Q: What does PBEsol give for the (100) surface of BaNiGe in Pnma (5.9 Å film)?
A: The DOS near E<sub>F</sub> (about ±0.2 eV) is 0.681 states/eV per atom.

Task: estimate the MS-B86bl result for a substitutional Ta impurity at the Nb site in a sheet of NbTe<sub>3</sub> (site fraction 1/8) (remark: doubtful: it includes the strain energy of another functional's geometry).
Answer: substitution energy 0.4 eV

Task: estimate the PBEsol result for ZrCoSi in Pnma.
Answer: DOS near E<sub>F</sub> (about ±0.4 eV) 0.709 states/eV per atom

Task: estimate the HSE06 result for the (11-20) surface plane of Pd<sub>5</sub>AgSn<sub>3</sub> in P6<sub>3</sub>/mcm (slab thickness = 7.9 Å).
Answer: calculated energy gap 0.0 eV

Task: estimate the r²SCANh result for Rb4K8SbAsBi2 in Imm2.
Answer: calculated energy gap 0.6 eV

Q: What does PBEsol give for the (11-20) surface plane of strontium nitride hydride in R-3m (slab thickness = 13.2 Å)?
A: The surface energy per unit area is 1.0 J/m².

Task: estimate the r2SCAN result for Ag<sub>2</sub>CuSiS<sub>4</sub> in I-4.
Answer: DOS near E<sub>F</sub> (about ±0.4 eV) 0.544 states/eV per atom

Q: What does MACE-MPA-0 (machine-learned potential) give for NiHf in P31m?
A: The enthalpy of formation is -0.4 eV atom⁻¹.
When NiHf (Cmcm) is measured, the formation enthalpy is -96.6 kJ/mol (298 K, direct synthesis calorimetry).

Q: What does LDA give for Zn substituting for Al in Ag2GaAlSe4 in I-4 (1 in 4) (remark: doubtful: it includes the strain energy of another functional's geometry)?
A: The substitution energy is 1.4 eV.

Q: What does r²SCAN+SOC give for HfPd<sub>6</sub>In in P4/mmm (remark: doubtful: the average over energy may be far from the value at the Fermi level itself, and can even change the other way)?
A: The DOS near E<sub>F</sub> (about ±0.4 eV) is 0.416 states/eV per atom.

Task: estimate the GW (G0W0@PBE) result for tetragonal zircon bismuth vanadate in I4<sub>1</sub>/amd.
Answer: calculated maximum gap around the Fermi energy 4.347 eV and calculated highest occupied to lowest unoccupied eigenvalue gap 4.347 eV

Q: What does r²SCAN+SOC give for a neutral S interstitial in Zr3TaS8 in R-3m (24-atom cell)?
A: The DOS near E<sub>F</sub> (about ±0.4 eV) is 0.326 states/eV per atom.

Task: estimate the SevenNet-0 (machine-learned potential) result for Cd<sub>2</sub>HgZn<sub>2</sub>S<sub>5</sub> in Cm.
Answer: enthalpy of formation -0.6 eV atom⁻¹

Q: What does HSE06 give for Ga substituting for Ti (11-fold site) in Ti in P6/mmm (1 in 36) (remark: doubtful: it includes the strain energy of another functional's geometry)?
A: The substitution energy is -0.7 eV.

Task: estimate the LDA result for a substitutional Ge impurity at the P site (site 1 of 2) in MgSb<sub>2</sub>P<sub>2</sub>O<sub>10</sub> in P1 (site fraction 1/6) (remark: doubtful: it includes the strain energy of another functional's geometry).
Answer: substitution energy 2.7 eV

Task: estimate the r²SCAN+D3(BJ) result for neutral N on the P site in GaAl<sub>3</sub>N<sub>3</sub>P in Amm2 (64-atom host supercell, chemical potentials taken from the elemental phases) (remark: doubtful: it includes the strain energy of another functional's geometry).
Answer: E<sub>form</sub> -3.0 eV

Q: What does v2-sregTM give for Ir substituting for Al in Al in I4/mmm (3.12% Ir)?
A: The DOS near E<sub>F</sub> (about ±0.4 eV) is 0.391 states/eV per atom.

Q: What does SCAN+rVV10 give for Au<sub>2</sub>AgAl in P4/mmm?
A: The DOS near E<sub>F</sub> (about ±0.4 eV) is 0.270 states/eV per atom.

Task: estimate the r2SCAN result for CaPbGeO<sub>4</sub> in Fdd2.
Answer: enthalpy of formation -2.1 eV atom⁻¹

Task: estimate the mBEEF result for Mg<sub>3</sub>Y<sub>4</sub>Ga in P4/mmm.
Answer: DOS near E<sub>F</sub> (about ±0.4 eV) 0.816 states/eV per atom

Q: What does HSE12 give for a substitutional Pt impurity at the Pd site (next to 6 Au and 6 Pd) in Pd<sub>5</sub>Au<sub>6</sub> in C2/m (site fraction 1/15)?
A: The DOS near E<sub>F</sub> (about ±0.4 eV) is 0.335 states/eV per atom.

Q: What does HSE06 give for the (010) surface plane of ZnInNO in Pmc2<sub>1</sub> (slab thickness = 17.4 Å)?
A: The calculated energy gap is 1.0 eV.

Task: estimate the PBEsol result for orthorhombic calcium metagermanate perovskite.
Answer: cell length a 5.304 Å, length of lattice vector b 7.454 Å, c-axis length 5.260 Å, crystal density 5.133 g cm⁻³, mean nearest-neighbor separation 1.987 Å and minimum interatomic distance 1.905 Å
Experiment gives it a = 5.27 Å (single crystal, 295 K, single-crystal XRD, on the paper's own axes) and a density of 5.17 g/cm³ (perovskite).

Task: estimate the TM result for the (001) surface plane of thallium carbonate in C2/m (slab thickness = 6.4 Å).
Answer: conduction band minimum below the vacuum level 2.4 eV

Q: What does PBEsol give for Y<sub>4</sub>CoPd in C2/c?
A: The enthalpy of formation is -0.3 eV atom⁻¹.

Task: estimate the HSE06+D3 result for an ultrathin sheet of ScSb<sub>5</sub>Se<sub>6</sub>Te<sub>3</sub> in Cm (2-layer-thick film).
Answer: cleavage energy E<sub>cl</sub> 0.3 J/m²

Task: estimate the r2SCAN result for Ba<sub>4</sub>SnGeP<sub>4</sub> in P2<sub>1</sub>.
Answer: enthalpy of formation -1.0 eV atom⁻¹

Q: What does HISS give for a substitutional Bi impurity at the W site (next to 4 Mo and 4 W) in TaW<sub>3</sub>Mo<sub>2</sub> in P4/mmm (site fraction 1/12)?
A: The DOS near E<sub>F</sub> (about ±0.4 eV) is 0.404 states/eV per atom.

Q: What does HSE12s give for the (001) surface plane of AuCu<sub>3</sub>Al<sub>2</sub> in I4<sub>1</sub>/amd (slab thickness = 23.0 Å)?
A: The calculated energy gap is 0.0 eV.

Q: What does HSEsol give for the (10-10) surface plane of Co<sub>3</sub>Zn in R-3m (slab thickness = 4.3 Å)?
A: The magnetic moment is 1.4 μ_B/atom.

Task: estimate the optPBE-vdW result for a (001) film of CoPt (about 7 Å thick, with Ni for the outermost Pt).
Answer: DOS near E<sub>F</sub> (about ±0.2 eV) 1.602 states/eV per atom, spin polarisation of the electronic states near the Fermi level -77.29 % and largest single-site spin moment (m<sub>max</sub>) 1.723 μB

Q: What does BEEF-vdW give for a substitutional B impurity at the N site in Ba<sub>2</sub>CoAgN in P4/mmm (site fraction 1/6)?
A: The DOS near E<sub>F</sub> (about ±0.4 eV) is 0.574 states/eV per atom.